Calculated properties

[r2SCANh] ClLiO₄ (Pnma): a = 8.633 Å, b-axis lattice constant = 6.763 Å, c = 4.813 Å [observed: a = 8.657, b = 6.913, c = 4.832 Å (diffraction, on the paper's own axes)]
[an optimally tuned hybrid with spin-orbit coupling] Ba2B6O9(OH)4 (P21), on the r2SCAN structure: calculated E_g = 9.13 eV
[HSE06] orthorhombic Br₃CsPb, structure from r2SCAN with the rVV10 vdW correction: calculated E_g = 2.67 eV
[r²SCAN] RbTi2(PO4)3 (R-3c): calculated smallest direct gap = 3.19 eV
[HSE06+D3] Ag₂RbS₄Sb (P3₂21): ΔE_f = -0.47 eV per atom
[HSE06] half-Heusler PtSnTi (F4̄3m): calculated smallest direct gap = 2.20 eV
[r²SCAN] In₆S₇ (P2₁/m): a = 9.174 Å, b-axis lattice constant = 3.908 Å, interaxial angle β = 102.01 degrees [observed: a = 9.09, b = 3.887 Å (crystal structure determination, on the paper's own axes)]
[vdW-DF-cx] LaTe₃ (Cmcm): V/N = 31.4 Å^3/atom
[RPA] cubic Laves phase Al₂Yb, geometry optimized with r2SCAN: cohesive energy = 3.21 eV per atom
[LDA] delta-AuSn (P63/mmc): a = 4.292 Å, c = 5.504 Å [observed: a = 4.323, c = 5.517 Å (δ)]
[RPBE] Br₂Co (P3̄m1): a = 3.834 Å, c = 7.741 Å [observed: a = 3.728 Å (CdI2 type)]
[PBE] Cl₅Pb₂Rb (P2₁/c): ΔE_f = -1.42 eV per atom